Calculated properties

formula & space group & functional & formation energy [eV per atom] & observed \\
\hline
Mg2ZnO3 & Cmc21 & DFT (r2SCAN) & -2.46 & - \\
SrInBi & P4/nmm & r2SCAN+rVV10 & -0.58 & - \\
CsSrP & Pnma & DFT (r2SCAN) & -0.88 & - \\
Ca7Mg4CdO12 & P3m1 & PBE0 & -2.72 & - \\
Ag2CdSiTe3Se & Cm & r2SCAN+rVV10 & -0.23 & - \\
Sr2Au3Ge5 & Ibam & DFT (r2SCAN) & -0.46 & - \\
NiGeTeO6 & P42nm & DFT (r2SCAN) & -1.36 & - \\
Cu2HgSiSeS3 & Cm & DFT (r2SCAN) & -0.46 & - \\
Y2NiGaSn5 & Amm2 & DFT (r2SCAN) & -0.48 & - \\
NaBa2O & Cmme & r2SCAN+rVV10 & -1.43 & - \\
Pt3TlAs & P4mm & r2SCAN+rVV10 & -0.28 & - \\
Mn4Ge & I4/m & DFT (r2SCAN) & -0.13 & - \\
BaBiO2Cl & Cmcm & r2SCAN+rVV10 & -2.31 & - \\
Rb2Ti2Se5 & C2/c & r2SCAN+rVV10 & -1.38 & - \\
MgCr2O4 & Fd-3m & DFT (r2SCAN) & -2.64 & formation enthalpy -1784.1 kJ/mol, or -2.6415 eV/atom (298 K) \\
Ti3Co5B2 & P4/mbm & DFT (r2SCAN) & -0.48 & - \\
Hf8Ge(CN2)3N10 & P-3m1 & r2SCANh & -1.18 & - \\
Nb7Rh6 & R-3m & DFT (r2SCAN) & -0.41 & - \\
Zr6ZnGa & Pm-3 & DFT (r2SCAN) & -0.23 & - \\
TmCuGa & Imm2 & DFT (r2SCAN) & -0.60 & - \\
HfTaRe & Imma & DFT (r2SCAN) & -0.40 & - \\
Ni5Se8 & F-43m & r2SCAN+rVV10 & -0.34 & - \\
mullite-type YMn2O5 & - & hybrid DFT (HSE06) & -2.48 & - \\
lautite (CuAsS) & - & r2SCAN+rVV10 & -0.24 & formation enthalpy -64.11 kJ/mol, or -0.2215 eV/atom (298 K, EMF with Cu+ solid electrolyte) \\